First-principles data

| compound | space group | system | experimental value | method | remark | result |
|---|---|---|---|---|---|---|
| YScSi$_2$O$_7$ | C2/c | C2-ordered, unlike-pair fraction 33% | - | GGA-PBE | - | density 3.620 g/cm³; mean distance to the nearest neighbour 1.738 Å; lattice constant a 10.36 Å; lattice constant b 8.858 Å; lattice constant c 6.754 Å; β of the conventional cell 116.6 ° |
| MgCdW$_2$O$_8$ | P2 | +3.6% strain applied along the [001] axis | - | r2SCAN meta-GGA | doubtful | mean electron mass 3.01 m_e |
| CeOTe | P3m1 | (11$\bar{2}$0) in-plane biaxial strain of +1.6% | - | PET-OMat-S (machine-learned potential) | - | energy relative to the unstrained cell 1.621 meV/atom; mean in-plane stress, positive in tension 0.597 GPa |
| RuNiAl$_4$ | R$\bar{3}$m | (10$\bar{1}$0) in-plane biaxial strain of +2% | - | GGA-PBEsol | - | density of states within about 0.2 eV of the Fermi level 0.542 states/eV per atom; energy relative to the unstrained cell 6.595 meV/atom; mean in-plane stress, positive in tension 3.410 GPa |
| PbSb2Se2Te2 | - | sheet | - | r2SCAN meta-GGA | doubtful | electron affinity 5.54 eV |
| Cs2SnBrClI4 | I4mm | - | - | MS2 | - | computed band gap 0.88 eV |
| trigonal Te | P3$_1$21 | - | highest zone-centre phonon 141 cm⁻¹ (Raman at room temperature) | PET-MAD-S 1.6 (machine-learned potential) | without LO-TO splitting | top optical phonon 138 cm-1 |
| Fe$_7$Mn | P$\bar{6}$m2 | - | - | MACE-MPA-0 (machine-learned potential) | - | shear modulus (Hill average) 93.28 GPa; Young's modulus (Hill average) 244.9 GPa; elastic constant C11 373.1 GPa; elastic constant C12 187.6 GPa; elastic constant C13 109.2 GPa; elastic constant C33 407.7 GPa |
| Mg2Sn2SiO8 | C2/m | on the lattice of Mg2Sn2GeO8 | - | GGA-PBE | - | mean distance to the nearest neighbour 1.951 Å; mean distance from the Si site to its 6 nearest neighbours 1.906 Å |
| beta-NiAl | - | - | - | GGA-PBEsol | - | density of states within about 0.2 eV of the Fermi level 0.413 states/eV per atom; mean Fermi velocity 7.356 10⁵ m/s |
| LaCu2 | P6/mmm | - | - | MACE-MPA-0 (machine-learned potential) | - | lowest optical phonon at the zone centre (negative if imaginary) 106.6 cm⁻¹ |
| GeSiO$_4$ | C2 | - | - | GGA-PBEsol | - | volume 15.6 Å³/atom |
| SiSe$_2$ | P3$_1$21 | (0001) in-plane biaxial strain of -0.5% | - | GGA-PBEsol | - | energy relative to the unstrained cell 0.400 meV/atom; mean in-plane stress, positive in tension -0.321 GPa |
| GaAl$_2$B$_2$N$_5$ | R3m | R3m-ordered, unlike-pair fraction 0% | - | r2SCAN meta-GGA | - | volume 8.8 Å³/atom |
| PtZnOSe | R3m | - | - | optB86b-vdW | - | density of states within about 0.2 eV of the Fermi level 0.426 states/eV per atom; mean Fermi velocity 5.348 10⁵ m/s |
| WMoS4 | P-6m2 | at 4 GPa | - | PBE+D3(BJ) | - | change in volume -5.711 % |
| ZnO | - | - | a = 3.25, c = 5.21 Å, density 5.606 g/cm³ (bulk) | GGA-PBEsol | - | lattice constant a 3.232 Å; lattice constant c 5.217 Å; density 5.727 g/cm³; mean distance to the nearest neighbour 1.970 Å; shortest distance from Zn to its first shell of neighbours 1.970 Å; longest distance from Zn to its first shell of neighbours 1.977 Å |
| Sb2Se2Te | R3m | +3% biaxial strain in the (0001) plane | - | PBE+D3(BJ) | - | energy relative to the unstrained cell 12.30 meV/atom; mean in-plane stress, positive in tension 2.308 GPa |
| TaVO5 | I4mm | - | - | GGA-PBE | doubtful | energy of formation -2.40 eV/atom |
| TiTaNbRu3 | Pmm2 | at 2 GPa | - | GGA-PBEsol | - | lattice constant a 3.042 Å; lattice constant b 6.083 Å; lattice constant c 9.679 Å; density 11.59 g/cm³; mean distance to the nearest neighbour 2.647 Å; shortest distance from Nb to its first shell of neighbours 2.638 Å |
| KLaZr$_2$O$_6$ | Pmm2 | external pressure of 4 GPa | - | HSE06@PBE | - | computed band gap 5.19 eV |
| TeSnO$_4$ | Cmmm | - | - | SevenNet-0 (machine-learned potential) | - | volume 13.6 Å³/atom |
| CeHf$_3$Si$_4$ | Pm | - | - | r2SCAN meta-GGA | - | volume 18.4 Å³/atom |
| Hf$_2$NbC$_2$N | I4mm | - | - | PET-MAD-S 1.6 (machine-learned potential) | - | elastic constant C44 125.6 GPa; Poisson's ratio (Hill average) 0.219; longitudinal speed of sound in a polycrystal 6.310 km/s; transverse speed of sound in a polycrystal 3.787 km/s; elastic Debye temperature 548.1 K |